Crystal; Space group; Case; Method; Remark; Result; expt.
Mg4Ni3Cu; C2/m; -; r2SCAN meta-GGA; -; "lattice constant a 7.463 Å; lattice constant b 4.291 Å; lattice constant c 7.466 Å; density 4.974 g/cm³; mean distance to the nearest neighbour 2.609 Å; mean distance from Ni to its 8 nearest neighbours 2.629 Å"; -
Pt2GeBi; Pbcm; -; DFT (PBEsol); -; "lattice constant a 7.793 Å; lattice constant b 7.278 Å; lattice constant c 5.510 Å; density 14.28 g/cm³; mean distance to the nearest neighbour 2.617 Å; shortest distance between two atoms 2.530 Å"; -
Ta3Mn; Pm-3n; -; r2SCAN meta-GGA; -; lattice constant a 5.067 Å; -
Mg2Y3Au3Zn; Cm; -; r2SCAN meta-GGA; -; "lattice constant a 7.511 Å; lattice constant b 13.10 Å; lattice constant c 4.005 Å"; -
AgCrO3F; C2/m; substitutional S on the O site (S(O)) (1-fold site), 1-in-12 replacement; rVV10; -; "lattice constant a 9.802 Å; lattice constant b 8.002 Å; lattice constant c 4.589 Å; mean distance from the doped site to its nearest neighbour 2.127 Å; change in volume per atom 2.871 %"; -
Cs4BeP2; R-3m; -; HSE06 hybrid DFT; -; "lattice constant a 6.110 Å; lattice constant c 26.57 Å; density 3.494 g/cm³; mean distance to the nearest neighbour 2.917 Å; mean distance from P to its nearest neighbour 1.991 Å"; -
Cs5Nb2S4Cl9; Immm; -; HSE06 hybrid DFT; -; "lattice constant a 7.436 Å; lattice constant b 10.51 Å; lattice constant c 16.53 Å"; -
Zr2TiSe6; -; atomically thin sheet; r2SCAN meta-GGA; -; "lattice constant a 6.472 Å; height between the outermost atoms 3.085 Å"; -
MgScRhIn3; Pmma; substitutional Ta on the Sc site (Ta(Sc)), 1-in-4 replacement; r2SCAN meta-GGA; -; "lattice constant a 9.044 Å; lattice constant b 3.381 Å; lattice constant c 7.787 Å; mean distance from the doped site to its 11 nearest neighbours 3.120 Å; change in volume per atom -3.539 %"; -
Sr2CuInO3S; P4/nmm; substitutional K on the Sr site (K(Sr)) (4-fold site), 1-in-8 replacement; r2SCAN meta-GGA; -; "lattice constant a 4.090 Å; lattice constant c 15.85 Å; mean distance from the doped site to its 4 nearest neighbours 2.709 Å; change in volume per atom 1.657 %"; -
V3Mo2Cr4; P-3m1; -; r2SCAN meta-GGA; -; "lattice constant a 4.175 Å; lattice constant c 7.681 Å; density 7.917 g/cm³; mean distance to the nearest neighbour 2.518 Å; shortest distance between two atoms 2.474 Å"; -
SrCd2Ge2; I4/mmm; -; r2SCAN meta-GGA; -; "lattice constant a 4.542 Å; lattice constant c 11.60 Å"; a = 4.56, c = 11.63 Å (diffraction)
CsCuF3; I4/mcm; -; r2SCAN meta-GGA; doubtful: two programs disagree under PBEsol; lattice constant a 6.472 Å; -
La2Au3AgSi4; P-4m2; substitutional Pd on the Au site (Pd(Au)) (5-fold site), 1-in-12 replacement; r2SCAN meta-GGA; -; "lattice constant a 4.392 Å; lattice constant c 10.21 Å; mean distance from the doped site to its 5 nearest neighbours 2.434 Å; change in volume per atom -0.498 %"; -
In5Ga2As7; R3m; Ge substituting for Ga (site 1 of 2), 25% Ge; r2SCAN meta-GGA; -; "lattice constant a 4.264 Å; lattice constant c 72.19 Å; mean distance from the doped site to its 4 nearest neighbours 2.513 Å; change in volume per atom 0.732 %"; -
Ca3Cu2Ga9; Immm; substitutional Si on the Ga site (Si(Ga)) (6-fold site), 11.1% Si doping; r2SCAN meta-GGA; -; "lattice constant a 4.209 Å; lattice constant b 9.741 Å; lattice constant c 12.37 Å; mean distance from the doped site to its 6 nearest neighbours 2.619 Å; change in volume per atom -0.059 %"; -